C4H2Cl2N4O3 (P21/c): calculated and measured properties

Volume: experiment: 13.05 Å³/atom (100 K, diffraction) | calculated: r2SCAN+rVV10 12.6 Å³/atom